r2SCAN run on PdRhSrAs2 (I-4m2) finished: computed band gap = 0.00 eV
GW (G₀W₀@r²SCAN) run on MgCaSi (Pnma) finished: computed band gap = 0.49 eV [experiment: band gap = 0.26 eV (photoemission)]
HSE06 run on Th6O6Te5Cl2 (I4mm) finished: computed band gap = 0.75 eV
r²SCAN0 run on α-BeCl2 (Ibam) finished: computed band gap = 9.02 eV
HSE06 run on ordered Rb1.5K0.5Se (P2_1/m) finished: computed band gap = 2.86 eV
PBE run on U2BC (C2/m) finished: computed band gap = 0.00 eV
r2SCAN run on Na4CuMn5O10 (C2/m) finished: computed band gap = 0.65 eV
r2SCAN run on Na3Cu2OsO6 (C2/m) finished: computed band gap = 1.08 eV